Formula & Space group & System & experimental value & Theory & Elastic shear modulus [GPa] & E-modulus [GPa] \\
\hline
Cd12Zn4TeSe15 & R3m & - & - & r2SCAN+rVV10 & 17 & 47 \\
La3NiPt & P21/m & - & - & DFT (r2SCAN) & 14 & 39 \\
In$_3$Sb$_3$Zr$_{10}$ & P$\bar{6}$2m, no. 189 & - & - & r2SCAN+rVV10 & 57 & 146 \\
Ge2Se3 & R-3m & - & Ge2Se3 (amorphous): shear modulus 8.86 GPa (glass, listed for glass transition range) & DFT (r2SCAN) & 10 & 27 \\
BaBiSb & P2$_1$/m, no. 11 & - & - & r2SCAN+rVV10 & 18 & 46 \\
GaN$_3$Zr$_6$ & P2$_1$/m, no. 11 & - & - & DFT (LDA) & 80 & 207 \\
Bi$_2$S & P$\bar{3}$m1, no. 164 & - & - & r2SCAN+D4 & 18 & 46 \\
InNV$_2$ & P6$_3$/mmc, no. 194 & - & - & DFT (r2SCAN) & 63 & 162 \\
Au$_7$Ge$_4$La$_3$ & C2/m, no. 12 & - & - & DFT (r2SCAN) & 29 & 80 \\
CaLa2In3 & P-3m1 & - & - & r2SCAN+rVV10 & 24 & 62 \\
AsCdPSn & Cc, no. 9 & - & - & r2SCAN+rVV10 & 28 & 73 \\
Sc$_9$Te$_2$ & Cmc2$_1$, no. 36 & - & - & r2SCAN+rVV10 & 39 & 98 \\
MgPd$_5$Se & P4/mmm, no. 123 & - & - & DFT (r2SCAN) & 50 & 134 \\
1T-SiTe$_2$ & P$\bar{3}$m1, no. 164 & - & - & r2SCAN+rVV10 & 12 & 32 \\
Si$_4$Ti$_5$ & Pnma, no. 62 & - & Si4Ti5 (P41212): Young's modulus 241 GPa (polycrystal, nanoindentation at 50 mN) & DFT (PBEsol) & 102 & 250 \\
AsGaY$_2$ & Cmcm, no. 63 & - & - & DFT (r2SCAN) & 49 & 121 \\
MgHg4Te5 & I-4 & - & - & DFT (r2SCAN) & 14 & 37 \\
C$_{16}$CoTa$_8$Ti$_7$ & P$\bar{1}$, no. 2 & - & - & DFT (r2SCAN) & 211 & 510 \\
ilmenite MgO$_3$Ti & - & - & - & DFT (PBEsol) & 89 & 227 \\
Ag$_8$MnS$_8$Sn$_3$Te$_4$ & Fmm2, no. 42 & - & - & r2SCAN+rVV10 & 10 & 29 \\
Hf$_5$N$_4$ & I4/m, no. 87 & no spin & - & DFT (r2SCAN) & 130 & 331 \\
Mg$_2$P$_3$Sr$_2$ & C2/m, no. 12 & - & - & r2SCAN+rVV10 & 40 & 98 \\
AlCaO$_4$Y & Cmcm, no. 63 & - & - & DFT (r2SCAN) & 115 & 285 \\
Dion–Jacobson CsBiNb2O7 & - & - & - & DFT (r2SCAN) & 40 & 98 \\
Sr5V3O12F & P63/m & - & Young's modulus 120 GPa (single crystal) & r2SCAN+rVV10 & 36 & 93 \\
Ga$_2$Ni$_3$Tm & P6/mmm, no. 191 & - & - & DFT (r2SCAN) & 70 & 180 \\
Cd$_2$Ir$_2$O$_7$ pyrochlore & - & - & - & DFT (r2SCAN) & 86 & 225 \\
Hg$_2$NpO$_4$ & P2$_1$/c, no. 14 & - & - & r2SCAN+rVV10 & 29 & 74 \\
antiperovskite Sc3AlC & Pm-3m & - & - & DFT (r2SCAN) & 90 & 211 \\
Ag$_5$Ba & P6/mmm, no. 191 & - & - & DFT (r2SCAN) & 16 & 44 \\
orthorhombic CdYRbS$_{3}$ & Cmcm & - & - & r2SCAN+rVV10 & 19 & 47 \\
Ti5Co & Cmcm & - & - & DFT (r2SCAN) & 48 & 129 \\